Calculated properties

r²SCAN+SOC predicts that LaYSn2 [P4/mmm] has a density of states within about 0.2 eV of the Fermi level of 0.862 states/eV per atom.
DFT-PBEsol gives TaAu5 [C2/m] ((001) biaxial strain, ε = -1.5%) a density of states within about 0.2 eV of the Fermi level of 0.446 states/eV per atom and a mean in-plane stress, positive in tension of -2.833 GPa.
DFT-HSE06 gives Mo2NiRh [Pmm2] a density of states within about 0.2 eV of the Fermi level of 0.582 states/eV per atom and a mean Fermi velocity of 4.969 10⁵ m/s.
DFT-HSE06 gives CoPt3 [Pm-3m] (+1.2% shear strain between [110] and [001]) a density of states within about 0.2 eV of the Fermi level of 0.496 states/eV per atom, a spin polarisation near the Fermi level of 1.12 %, a largest spin moment on one atom of 2.481 μB, an energy relative to the unstrained cell of 0.758 meV/atom and a shear stress of 1.395 GPa. Measurements on unstrained CoPt3 (Pm-3m) find an ordered moment of 1.64 μB (for Co, polarized neutron diffraction).